First-principles data

AlBN2 [P-6m2] (at 2 GPa) was studied in PBE+D3(BJ), where its lattice constant a equals 2.861 Å, its lattice constant c equals 6.435 Å, its density equals 2.396 g/cm³, its mean distance to the nearest neighbour equals 1.652 Å, its shortest distance from N to its first shell of neighbours equals 1.652 Å and its longest distance from N to its first shell of neighbours equals 1.652 Å.

OsSi [Pm-3m] was studied in PBEsol, where its lattice constant a equals 2.934 Å, its density equals 14.36 g/cm³ and its mean distance to the nearest neighbour equals 2.541 Å. Experimentally, it has a = 2.96 Å (B2) and a density of 13.98 g/cm³ (CsCl type).

Pd was studied in PBEsol, where its lattice constant a equals 3.877 Å, its density equals 12.13 g/cm³, its mean distance to the nearest neighbour equals 2.741 Å, its shortest distance from Pd to its first shell of neighbours equals 2.741 Å and its longest distance from Pd to its first shell of neighbours equals 2.741 Å. As measured, it has a = 3.891 Å and a density of 12.02 g/cm³ (at STP).

Within PBEsol, Zn5S3Te2 [C2] (+1% uniaxial strain along [010]) is found to have a lattice constant a of 12.53 Å, a lattice constant b of 5.692 Å, a lattice constant c of 8.866 Å, a density of 5.029 g/cm³, a mean distance to the nearest neighbour of 2.388 Å and a shortest distance from S to its first shell of neighbours of 2.335 Å.

ordered Ga₀.₈Al₀.₂P₀.₄As₀.₆ [R3m] was studied in PBEsol, where its lattice constant a equals 3.942 Å, its lattice constant c equals 48.28 Å, its density equals 4.542 g/cm³, its mean distance to the nearest neighbour equals 2.394 Å, its shortest distance from Ga to its first shell of neighbours equals 2.356 Å and its longest distance from Ga to its first shell of neighbours equals 2.454 Å.

the Co-Pt-Pd compound Co₂PtPd [Pmmm] was studied in PBE, where its lattice constant a equals 2.679 Å, its lattice constant b equals 3.732 Å, its lattice constant c equals 5.364 Å, its density equals 12.99 g/cm³ and its mean distance to the nearest neighbour equals 2.651 Å.

CaMn2Sb2 [P-3m1] (-2.4% biaxial strain in the (0001) plane) was studied in PBEsol, where its lattice constant a equals 4.251 Å, its lattice constant c equals 7.534 Å, its density equals 5.541 g/cm³, its mean distance to the nearest neighbour equals 2.694 Å, its shortest distance from Sb to its first shell of neighbours equals 2.584 Å and its longest distance from Sb to its first shell of neighbours equals 2.672 Å. In experiments on unstrained CaMn2Sb2 (P-3m1), a = 4.536, c = 7.493 Å (single crystal, single-crystal XRD).

ordered Si₁.₅Ge₀.₅C [P3m1] (at 2 GPa) was studied in rev-vdW-DF2, where its lattice constant a equals 3.019 Å, its lattice constant c equals 20.55 Å, its density equals 3.705 g/cm³, its mean distance to the nearest neighbour equals 1.974 Å, its shortest distance from C to its first shell of neighbours equals 1.853 Å and its longest distance from C to its first shell of neighbours equals 1.911 Å.

Within PBE, the niobium zirconium oxide NbZr₂O₆ [Immm] (-2.4% equibiaxial strain in (001)) is found to have a lattice constant a of 3.510 Å, a lattice constant b of 4.942 Å, a lattice constant c of 11.05 Å, a density of 6.433 g/cm³, a mean distance to the nearest neighbour of 2.155 Å and a shortest distance from O to its first shell of neighbours of 2.136 Å.

Within PBEsol, ordered In₀.₅Al₀.₅N [R3̄m] (+1% equibiaxial strain in (0001)) is found to have a lattice constant a of 3.106 Å, a lattice constant c of 15.21 Å, a density of 6.656 g/cm³, a mean distance to the nearest neighbour of 2.152 Å, a shortest distance from N to its first shell of neighbours of 2.104 Å and a longest distance from N to its first shell of neighbours of 2.297 Å.

EuGeIn₂Si [I4mm] was studied in PBEsol, where its lattice constant a equals 4.325 Å, its lattice constant c equals 12.44 Å, its density equals 6.886 g/cm³ and its mean distance to the nearest neighbour equals 2.750 Å.

Within PBEsol, the indium gallium aluminum nitride In₃Ga₂AlN₆ [P3m1] ([112̄0] axis strained uniaxially by +3%) is found to have a lattice constant a of 3.342 Å, a lattice constant c of 16.31 Å, a density of 6.140 g/cm³, a mean distance to the nearest neighbour of 2.007 Å, a shortest distance from Ga to its first shell of neighbours of 1.930 Å and a longest distance from Ga to its first shell of neighbours of 2.044 Å.